Computed values

| Compound | Symmetry | System | Theory | Cell volume per atom [Å³ per atom] | observed |
|---|---|---|---|---|---|
| Li2GeO3 | Cmc21 | - | rigid-ion Morse (force field) | 11.0 | volume 10.66 Å³/atom (diffraction) |
| MgCd3Se4 | P-43m | - | PET-MAD-S 1.6 (machine-learned potential) | 28.1 | - |
| gamma-Ge3N4 | Fd-3m | - | DFT-r2SCAN | 9.9 | - |
| TiSnSr2O6 | I4/m | - | MACE-MPA-0 (machine-learned potential) | 12.9 | - |
| B20 AlPt | - | external pressure of 9 GPa | DFT-r2SCAN | 13.9 | - |
| IrCoRu | I4mm | - | DFT-PBEsol | 12.6 | - |
| Mo3KTe3 | P63/m | - | DFT-PBEsol | 26.0 | - |
| MoWO6 | Pmm2 | - | DFT-PBEsol | 13.9 | - |
| Ba2TiPbO6 | Amm2 | - | MACE-MPA-0 (machine-learned potential) | 15.3 | - |
| Ru | Fm-3m | - | DFT-PBEsol | 13.4 | Ru (P63/mmc): volume 13.57 Å³/atom (diffraction) |
| GaIn2P2As | P3m1 | - | DFT-PBE | 25.5 | - |
| SnSi3CGe3 | Pm | (001) in-plane biaxial strain of +2% | DFT-r2SCAN | 20.5 | - |
| VNbC2 | P4/mmm | - | DFT-r2SCAN | 10.2 | - |
| Hf2Zr3O10 | C2/m | - | MACE-MPA-0 (machine-learned potential) | 11.2 | - |
| RuZrN2 | R-3m | uniaxial strain ∥ [11-20]: -1.5% | DFT-PBEsol | 10.3 | - |
| Ga2In3Sb5 | R3m | (0001) in-plane biaxial strain of -1.5% | MACE-MPA-0 (machine-learned potential) | 32.9 | - |